MACE-MPA-0 (machine-learned potential) run on BiTiO3 (space group R-3c) (remark: without LO-TO splitting) finished: highest-frequency Γ mode without LO–TO splitting = 522 1/cm
LDA run on TiSnS4 (space group P-3m1), +2.4% biaxial strain in (0001), no Poisson relaxation (remark: without LO-TO splitting) finished: highest-frequency Γ mode without LO–TO splitting = 360 1/cm
PBEsol run on rock-salt stannous telluride (space group Fm-3m) (remark: doubtful; without LO-TO splitting) finished: highest-frequency Γ mode without LO–TO splitting = 27 1/cm; vs measured: zone-centre TO phonon = 3.2 meV (rock salt, 4 K)
LDA run on Cr2Tl (space group I4/mmm), ε_[001] = +1.5%, uniaxial (remark: without LO-TO splitting) finished: highest-frequency Γ mode without LO–TO splitting = 344 1/cm
PBE run on galena (lead monosulfide) (remark: without LO-TO splitting) finished: highest-frequency Γ mode without LO–TO splitting = 45 1/cm; vs measured: highest zone-centre phonon = 65 cm⁻¹ (at 300 K)
PET-OMat-S (machine-learned potential) run on LuPtSn2 (space group P4/mmm) (remark: without LO-TO splitting) finished: highest-frequency Γ mode without LO–TO splitting = 163 1/cm
PBE run on SiC (space group P3m1) (remark: without LO-TO splitting) finished: highest-frequency Γ mode without LO–TO splitting = 908 1/cm; vs measured: SiC (3C (zinc blende), F-43m): highest zone-centre phonon = 797.5 cm⁻¹ (292 K, FTIR reflectance)
MACE-MPA-0 (machine-learned potential) run on RuNiGeSi (space group Pm) (remark: without LO-TO splitting) finished: highest-frequency Γ mode without LO–TO splitting = 351 1/cm
PBE+D3(BJ) run on GaAl2BN4 (space group Cm) (remark: without LO-TO splitting) finished: highest-frequency Γ mode without LO–TO splitting = 904 1/cm
SevenNet-0 (machine-learned potential) run on CoAgCu6 (space group P4/mmm) (remark: without LO-TO splitting) finished: highest-frequency Γ mode without LO–TO splitting = 224 1/cm
PET-OMAD-S (machine-learned potential) run on InGaAl2Sb4 (space group Pmm2), at 1 GPa (remark: without LO-TO splitting) finished: highest-frequency Γ mode without LO–TO splitting = 319 1/cm
AM05 run on KLiTe2 (space group P6_3/mmc) (remark: without LO-TO splitting) finished: highest-frequency Γ mode without LO–TO splitting = 196 1/cm
PET-OMat-S (machine-learned potential) run on Ti2PtCo (space group P4/mmm) (remark: without LO-TO splitting) finished: highest-frequency Γ mode without LO–TO splitting = 311 1/cm
CHGNet 0.3.0 (machine-learned potential) run on hexagonal yttrium sesquioxide (space group P-3m1) (remark: without LO-TO splitting) finished: highest-frequency Γ mode without LO–TO splitting = 482 1/cm; vs measured: Y2O3 (Ia-3): highest zone-centre phonon = 592 cm⁻¹ (powder, Raman)
MACE-MPA-0 (machine-learned potential) run on Pb2CrSe2Te (space group P3m1) (remark: doubtful: it relaxed to a cell whose proportions differ from the given one's by over 8%; without LO-TO splitting) finished: highest-frequency Γ mode without LO–TO splitting = 165 1/cm
PET-MAD-S 1.6 (machine-learned potential) run on HgS (space group F-43m), on the lattice of HgSe (remark: without LO-TO splitting) finished: highest-frequency Γ mode without LO–TO splitting = 87 1/cm; vs measured: HgS (F-43m): highest zone-centre phonon = 177 cm⁻¹ (film, optical spectra)
PBE+D3(BJ) run on vanadium(IV) sulfide (VS2) (space group P-3m1), keeping the HfS2 lattice (remark: without LO-TO splitting) finished: highest-frequency Γ mode without LO–TO splitting = 278 1/cm
SevenNet-l3i5 (machine-learned potential) run on aluminum orthoarsenate (AlAsO4) (space group P3_221) (remark: without LO-TO splitting) finished: highest-frequency Γ mode without LO–TO splitting = 959 1/cm
PBEsol run on ScSbSeTe2, sheet, in-plane εxx = εyy = +1% (remark: without LO-TO splitting) finished: highest-frequency Γ mode without LO–TO splitting = 246 1/cm
SevenNet-0 (machine-learned potential) run on LiIr6P4 (space group P-6m2) (remark: without LO-TO splitting) finished: highest-frequency Γ mode without LO–TO splitting = 358 1/cm
PBEsol run on GaAlAsSb (space group R3m) (remark: without LO-TO splitting) finished: highest-frequency Γ mode without LO–TO splitting = 323 1/cm
PBEsol run on In3AlO6 (space group R3), -2.4% biaxial strain in the (0001) plane (remark: without LO-TO splitting) finished: highest-frequency Γ mode without LO–TO splitting = 657 1/cm
CHGNet 0.3.0 (machine-learned potential) run on Bi2Se2Te, sheet, +1.6% biaxial strain in its plane (remark: without LO-TO splitting) finished: highest-frequency Γ mode without LO–TO splitting = 99 1/cm
SevenNet-0+D3(BJ) (machine-learned potential) run on Sr2OBr2 (space group Cmmm) (remark: without LO-TO splitting) finished: highest-frequency Γ mode without LO–TO splitting = 370 1/cm
r2SCAN run on fluorite-type cobalt disilicide (space group Fm-3m), at 10 GPa (remark: without LO-TO splitting) finished: highest-frequency Γ mode without LO–TO splitting = 382 1/cm
PBE+D3 run on SrPbAsI (space group Pmm2) (remark: without LO-TO splitting) finished: highest-frequency Γ mode without LO–TO splitting = 178 1/cm
LDA run on rutile SnO2 (space group P42/mnm) (remark: without LO-TO splitting) finished: highest-frequency Γ mode without LO–TO splitting = 745 1/cm; vs measured: highest zone-centre phonon = 782 cm⁻¹ (rutile, single crystal, B2g)
MACE-MPA-0 (machine-learned potential) run on MgZnO2 (space group R-3m), (0001) biaxial strain, ε = -0.5% (remark: without LO-TO splitting) finished: highest-frequency Γ mode without LO–TO splitting = 517 1/cm
GFN1-xTB (tight binding) run on PdNi3Si4 (space group Pm) (remark: doubtful: it relaxed to a cell whose proportions differ from the given one's by over 8%; without LO-TO splitting) finished: highest-frequency Γ mode without LO–TO splitting = 322 1/cm
PET-OMat-S (machine-learned potential) run on BiGa2AlP4 (space group Pm) (remark: without LO-TO splitting) finished: highest-frequency Γ mode without LO–TO splitting = 412 1/cm
PBEsol run on SiGe (space group Cm), at 1.5 GPa (remark: without LO-TO splitting) finished: highest-frequency Γ mode without LO–TO splitting = 486 1/cm; vs measured: Si0.5Ge0.5 (diamond-type random alloy, Fd-3m): highest zone-centre phonon = 490 cm⁻¹ (film, 300 K, Raman scattering)
PET-OMAD-S+D3(BJ) (machine-learned potential) run on lanthanum copper oxyselenide (LaCuOSe) (space group P4/nmm) (remark: doubtful: it relaxed to a cell whose proportions differ from the given one's by over 8%; without LO-TO splitting) finished: highest-frequency Γ mode without LO–TO splitting = 383 1/cm